AlW₂VO₈ (P2/c)
functional: DFT (r2SCAN)
maximum local spin moment: 1.890 μB

Ba₂ZrSi₂O₈ (P4bm), +3% biaxial strain in the (001) plane
functional: DFT (PBE)
lattice strain Δd/d0 of the (001) planes: -3.294 %

TiTa₂Nb₂Ru₅ (P4/mmm), +3% biaxial strain in the (001) plane, other dimensions held
functional: DFT (PBE)
N(E) within ~0.2 eV of EF: 1.040 states/eV per atom
strain energy: 40.66 meV atom⁻¹
⟨σ∥⟩ (tension positive): 13.31 GPa

B11 TiAg
functional: DFT (PBE)
N(E) within ~0.2 eV of EF: 0.480 states/eV per atom
average vF: 3.873 10⁵ m/s

Hf2ZrTi2N5 (Cm), +1.2% biaxial strain in the (010) plane
functional: DFT (PBE)
theoretical energy band gap: 0.0 eV

κ-Co3AlC (Pm-3m), on the lattice of Co3ZnC
functional: DFT (PBE)
magnetization M: 0.0 Bohr magnetons per atom

W₄S₇Se (P3m1), at 0.5 GPa
functional: DFT (PBE)
theoretical energy band gap: 0.7 eV

BaCaZr₂O₆ (Amm2)
functional: DFT (r2SCAN)
lowest zone-centre optic mode frequency (negative when imaginary): -92.22 cm^-1
mean electronic dielectric constant ε∞: 4.269
isotropically averaged refractive index n(λ → ∞): 2.066

Al2SeS (P3m1), +4.5% biaxial strain in the (0001) plane
functional: PBE+D3(BJ)
me*: 0.46 m_0

TiNbCN (R3m), +2.25% shear strain between [1-100] and [0001]
functional: DFT (LDA)
N(E) within ~0.2 eV of EF: 0.333 states/eV per atom
strain energy: 3.629 meV atom⁻¹
shear stress component: 5.159 GPa

potassium fluoride (Fm3̄m), +2% uniaxial strain along [001]
functional: PBE+D3(BJ)
average volume per atom: 19 A^3/atom
measured: unstrained KF (Fm-3m): volume 19.11 Å³/atom (diffraction)

VPtSe₂Te₂ (Pm)
functional: SevenNet-0 (machine-learned potential)
remark: doubtful: it includes the strain energy of another functional's geometry
enthalpy of formation: -0.4 eV atom⁻¹

IGZO (R3m), +1.5% biaxial strain in the (0001) plane
functional: PBEsol+D3(BJ)
theoretical minimum vertical band gap: 1.032 eV
measured: unstrained InGaZnO4 (R-3m): band gap 3.5 eV (single crystal)

WMoTe4 (P-6m2), +1.5% biaxial strain in the (0001) plane
functional: GLLB-SC
remark: doubtful
orientationally averaged effective hole mass (harmonic average): 1.297 m_0

SnGeSi₂O₈ (Immm)
functional: DFT (PBEsol)
me*: 0.30 m_0

Ge11Si (Cm)
functional: PET-OMAD-S (machine-learned potential)
K0: 66 GPa